Computed values

## AuCuIn2O4 (No. 187)
GGA-PBEsol results
remark: doubtful: the gap is so narrow that the bands may be crossed or inverted
calculated smallest direct gap: 0.627 eV

## HfTiMnPd (No. 99)
HSE results
elastic Debye temperature: 350.7 K

## VSnSSe3 (No. 8)
HSE06+D3(BJ) results
formation energy: -0.64 eV per atom

## niobium diarsenide (No. 12), (100) plane strained biaxially by +1.5%
r²SCAN results
lowest optical phonon at the zone centre (negative if imaginary): 129.3 cm⁻¹

## rhombohedral BiFeO3 (R3c), -2% biaxial strain in the (10-10) plane
GGA-PBEsol results
net magnetic moment: 0.00 μB per atom
measured: BiFeO3 (perovskite): saturation moment per atom 0.01 μB (in a saturating field, 5 K, weak ferromagnetism of canted antiferromagnet, epitaxial film, SQUID magnetometry)

## Nb2TaMo (Fm-3m)
GGA-PBEsol results
remark: without LO-TO splitting
highest zone-center phonon frequency: 230 cm⁻¹

## Mg2CdZnS4 (No. 111)
r²SCAN results
mean electronic relative permittivity: 4.540
long-wavelength refractive index (mean over directions): 2.131
birefringence (extraordinary less ordinary index): -0.028

## Hg3SeTe2 (No. 119), -2.25% strain applied along the [100] axis
BEEF-vdW results
volume: 35.9 Å³ per atom

## 4H-zinc(II) sulfide (No. 186)
PET-MAD-S 1.6 (machine-learned potential) results
volume: 19.6 Å³ per atom
measured: volume 19.81 Å³/atom (4-layer polytype, diffraction)

## RhPt4Al5 (P4/m)
PET-MAD-S 1.6 (machine-learned potential) results
remark: without LO-TO splitting
highest zone-center phonon frequency: 366 cm⁻¹

## CaMg5N4 (C2)
GGA-PBEsol results
remark: doubtful
static dielectric constant: 15.0

## MnCd3O4 (No. 47)
r²SCAN results
density of states within about 0.4 eV of the Fermi level: 0.087 states/eV per atom
largest spin moment on one atom: 4.383 μB

## ZrNb (No. 221)
LDA results
density of states within about 0.2 eV of the Fermi level: 1.835 states/eV per atom
mean Fermi velocity: 4.380 10⁵ m/s

## DyIrSi3 (No. 107), -1% strain applied along the [100] axis
r²SCAN results
remark: doubtful: the cells may be in different spin or electronic states, so their differences needn't come from the stated change
net magnetic moment: 0.93 μB per atom

## Bi2S2BrCl (No. 25)
AFQMC results
cohesive energy: 2.967 eV/atom

## GaGe2Bi (No. 122)
N12 results
volume: 27.6 Å³ per atom

## Nb2ZnCl6 (No. 12)
r2SCAN+D3(BJ) results
density: 4.159 g/cm³
mean distance to the nearest neighbour: 2.438 Å
lattice constant a: 13.86 Å
lattice constant b: 3.350 Å
lattice constant c: 8.459 Å
β of the conventional cell: 109.4 °

## Zr5Zn (No. 189)
HSE results
formation energy: 0.00 eV per atom

## InCdBiBr4Cl2 (No. 5)
r2SCAN+SOC results
mean electron effective mass: 1.04 electron masses

## TlCu3O2 (No. 3)
r²SCAN results
lattice constant a: 4.394 Å
lattice constant b: 4.331 Å
lattice constant c: 10.32 Å
density: 7.342 g/cm³
mean distance to the nearest neighbour: 1.947 Å
β of the conventional cell: 100.6 °

## Cd4SnTe5 (No. 44)
BEEF-vdW results
formation energy: -0.36 eV per atom

## HgZn3S3Te (R3m)
SevenNet-l3i5 (machine-learned potential) results
volume: 23.6 Å³ per atom

## La4Pb3GeO4 (No. 107), lattice parameters set to La4SnPb3O4 values
r²SCAN results
remark: without LO-TO splitting
highest zone-center phonon frequency: 495 cm⁻¹

## PbGe3 (No. 166)
HSE results
formation energy: 0.18 eV per atom